- Pt6GeSi2 (P-6), +1.5% biaxial strain in the (0001) plane: PBEsol density of electronic states g(E) within roughly 0.2 eV on either side of the Fermi level 0.194 states/eV per atom, strain energy E$_s$ 3.414 meV/atom, average in-plane stress (tensile positive) 2.471 GPa
- Ti$_2$NF$_2$I (Pmmm): SevenNet-0 (machine-learned potential) Hill shear modulus 49.23 GPa, E$_{VRH}$ 127.2 GPa, Voigt-Reuss-Hill Poisson ratio ν$_{VRH}$ 0.291, polycrystalline longitudinal sound velocity 5.891 km s⁻¹, shear sound speed (polycrystalline) 3.196 km s⁻¹, θ$_D$ from elastic constants 423.4 K
- tungsten(IV) telluride, 2D slab, -1% in-plane biaxial strain: HSEsol (remark: doubtful: the step to a band edge, which was taken from another method's bands, may not hold here) CBM depth below vacuum 3.36 eV
- BaCaTi2O6 (Pmm2): PBEsol heat of formation -3.22 eV atom⁻¹
- YAlO3 (P3m1): SevenNet-0+D3(BJ) (machine-learned potential) average volume per atom 11.7 Å³/atom [experiment: YAlO3 (P63/mmc): volume = 12.34 Å³/atom (diffraction)]
- InAlPSb (P$\bar{4}$m2): PBEsol+D3(BJ) (remark: doubtful: the gap is so narrow that the bands may be inverted) conduction-band effective mass 0.06 m0
- Ag$_3$Zn$_3$Sn$_2$ (Pmm2): PBEsol average volume per atom 18.3 Å³/atom
- Mo$_3$InTe$_3$ (P6$_3$/m), ε_[11$\bar{2}$0] = -1%, uniaxial: PBE frequency of the lowest Γ-point optical mode (negative values denote imaginary frequencies) 29.84 cm^-1
- CaSnO$_2$, 2D slab, -0.8% in-plane biaxial strain: HSE06@PBE VBM depth below vacuum 4.44 eV
- FePdNi (Imm2), ε_[010] = -3%, uniaxial: WC density of electronic states g(E) within roughly 0.2 eV on either side of the Fermi level 0.699 states/eV per atom, mean Fermi velocity ⟨v$_F$⟩ 3.737 10⁵ m/s, spin polarisation near the Fermi level -54.91 %, maximum site-projected spin moment 2.886 Bohr magnetons
- Ag$_2$CrF$_5$ (C2/c): PBE+U average volume per atom 14.6 Å³/atom
- double perovskite MgLa$_2$ZrO$_6$, ε_[100] = +1.5%, uniaxial: PBEsol largest Zr–ligand distance in the first coordination shell 2.098 angstrom, strain averaged over the two transverse directions -0.479 %
- HgMg3S3Se (P3m1): HSE06@PBE calculated E$_g$ 1.62 eV
- K$_6$NCl$_3$ (Fm$\bar{3}$m): PET-MAD-S 1.6 (machine-learned potential) heat of formation -1.08 eV atom⁻¹
- tistarite (dititanium trioxide), ε_[0001] = +1%, uniaxial: PBE (remark: doubtful) density of electronic states g(E) within roughly 0.2 eV on either side of the Fermi level 0.456 states/eV per atom
- In$_2$NP (P3m1), +1.6% biaxial strain parallel to (10$\bar{1}$0): PBEsol average volume per atom 20.5 Å³/atom
- ZnSiSb$_2$ (R3m): PBE heat of formation 0.09 eV atom⁻¹
- BeCd$_2$ZnSe$_4$ (Pm): HSE06@PBE calculated direct band gap 1.743 eV
- LuAlO3 (I4/mcm): PBE average volume per atom 9.9 Å³/atom
- MnFeCo2 (I-4m2), on the lattice of MnFePt2: PBE mean nearest-neighbour (NN) spacing 2.673 angstrom, ⟨d$_{NN}$⟩ (Co site, 12-fold coordination) 2.732 angstrom
- VPtTe$_4$ (P2/m), +1% biaxial strain parallel to (001): PBE+D3(BJ) unit-cell edge length a 5.681 angstrom, unit cell dimension b 3.868 angstrom, unit cell dimension c 6.768 angstrom, mass density 8.447 g cm⁻³, mean nearest-neighbour (NN) spacing 2.694 angstrom, shortest center-to-vertex distance in the V coordination polyhedron 2.685 angstrom
- lanthanum yttriate (P3m1), -1.2% biaxial strain parallel to (0001): PBEsol unit-cell edge length a 3.734 angstrom, unit cell dimension c 5.998 angstrom, mass density 6.324 g cm⁻³, mean nearest-neighbour (NN) spacing 2.302 angstrom, strain along the (0001) plane normal 1.440 %
- GeGa$_2$Te$_4$ (R$\bar{3}$m), +1.6% biaxial strain parallel to (0001): LDA average volume per atom 26.0 Å³/atom
- ZrTaSiN (R3m): PBE density of electronic states g(E) within roughly 0.2 eV on either side of the Fermi level 0.405 states/eV per atom, mean Fermi velocity ⟨v$_F$⟩ 4.247 10⁵ m/s
- X1-lutetium monosilicate, (001) plane strained biaxially by -2.25%, remaining dimensions unchanged: PBE calculated direct band gap 4.976 eV [experiment: unstrained Lu2SiO5 (C2/c): optical gap = 6.6 eV (8 K)]
- CuZn5O6 (P3m1): PBEsol (remark: doubtful) density of electronic states g(E) within roughly 0.4 eV on either side of the Fermi level 0.244 states/eV per atom, spin polarisation near the Fermi level -23.48 %
- MgCdZn$_2$S$_4$ (P3m1), +1% biaxial strain parallel to (0001): PBEsol frequency of the lowest Γ-point optical mode (negative values denote imaginary frequencies) 42.00 cm^-1
- MgZnO$_2$ (P3m1), pressurized to 10 GPa: PBE unit-cell edge length a 3.236 angstrom, unit cell dimension c 5.045 angstrom, mass density 4.417 g cm⁻³, mean nearest-neighbour (NN) spacing 1.949 angstrom, shortest center-to-vertex distance in the Mg coordination polyhedron 1.938 angstrom, largest Mg–ligand distance in the first coordination shell 1.957 angstrom
- zinc telluride (P6$_3$mc): PBE heat of formation -0.47 eV atom⁻¹ [experiment: ZnTe (F-43m): formation enthalpy = -119.2 kJ/mol (experimental value from handbooks)]
- ZrRuN$_2$ (R$\bar{3}$m), ε_[11$\bar{2}$0] = +3%, uniaxial: PBEsol (remark: without LO-TO splitting) top zone-centre optical mode 607 cm^-1
- NiPd (P$\bar{6}$m2): r²SCAN average volume per atom 13.1 Å³/atom
- NaInO2 (R-3m), +2.4% biaxial strain in the (0001) plane: HSE06@PBE calculated E$_g$ 3.06 eV [experiment: unstrained NaInO2 (rhombohedral delafossite, R-3m): band gap = 3.9 eV (powder, diffuse reflectance spectroscopy)]